First-principles data

* 1T-vanadium diselenide [P-3m1]: r²SCANh mean atomic volume 22.0 A^3/atom
* lanthanum nickel oxide LaNiO$_2$ [P4/mmm]: HSE06+D3 mean atomic volume 12.7 A^3/atom
* potassium disilicate [Cc]: PET-OMATPES (a learned potential that was trained on r²SCAN), at its own relaxed structure and not DFT's mean atomic volume 15.3 A^3/atom; vs expt.: volume 15.15 Å³/atom (150 K, diffraction)
* trirutile-type nickel tantalate: r²SCAN+D4 mean atomic volume 11.2 A^3/atom; vs expt.: volume 11.33 Å³/atom (diffraction)
* fcc gold: PBEsol, at 300 K with vibrations, on the crystal relaxed again in that mean atomic volume 17.2 A^3/atom; vs expt.: volume 16.96 Å³/atom (diffraction)
* SnP$_2$S$_6$ [R3]: SCAN mean atomic volume 23.5 A^3/atom
* yttrium nickel silicide YNiSi$_3$ [Cmmm]: PBE+D3 mean atomic volume 15.9 A^3/atom; vs expt.: YNiSi3 (Amm2): volume 16.59 Å³/atom (diffraction)
* alpha-manganese arsenide [P6$_3$/mmc]: GGA-PBE mean atomic volume 15.9 A^3/atom; vs expt.: MnAs (Pnma): volume 16.73 Å³/atom (diffraction)